Computed values

We ran PBE on Ag6InSn (space group P4/mmm) (-1.5% biaxial strain in the (001) plane) and found that its cell volume per atom is 19 A^3/atom.

When Pb2SiSe4 (space group P21/c) is calculated with LDA, the calculated electronic band gap is 1.6 eV.

We ran LDA on Al1 Co2 W1 (space group Fm-3m) (antiferromagnetic order between adjacent (111) planes) and found that its magnetization M is 0.0 μB/atom.

We ran LDA (VWN) on cubic perovskite YAlO3 (space group Pm-3m) and found that its electron effective mass m* is 0.45 m0.

We ran PBE on Pb1 S1 Sn1 Te1 (space group Pmm2) and found that its cell volume per atom is 32 A^3/atom.

When Ag5 F8 V1 (space group C2) is calculated with r2SCAN, the magnetization M is 0.1 μB/atom.

When Pt (space group Fm-3m) is calculated with LDA, the electronic density of states near the Fermi level (within about 0.2 eV) is 1.756 states/eV per atom and the average v_F is 4.385 10⁵ m/s.

When S2 Sn1 (space group Fd-3m) is calculated with HSE06@PBE, the calculated electronic band gap is 1.9 eV. Measurements on S2 Sn1 (P-3m1) find a band gap of 2.2 eV (298 K, direct).

We ran r2SCAN on a freestanding sheet of Bi1 S6 Sb2 Sc1 and found that its average nearest-neighbor distance is 2.563 Å, its thickness t measured between outermost atomic centres is 6.428 Å, its unit cell dimension a is 3.846 Å, its unit cell dimension b is 7.044 Å and its average distance from the S site to its first coordination shell is 2.788 Å.

When As1 K1 O2 (space group R-3m) is calculated with PBEsol, the hole effective mass (harmonic mean over directions) is 2.224 m0.

We ran PET-OMat-S (machine-learned potential) on In9 K1 Ni2 (space group P6/mmm) (biaxially strained by -2% in the (11-20) plane) and found that its cell volume per atom is 24 A^3/atom. When unstrained In9 K1 Ni2 (P6/mmm) is measured, the volume is 23.64 Å³/atom (293 K, diffraction).

When K2BaGeO4 (space group C2) (on the lattice of K2PbGeO4) is calculated with LDA, the electron effective mass m* is 0.41 m0.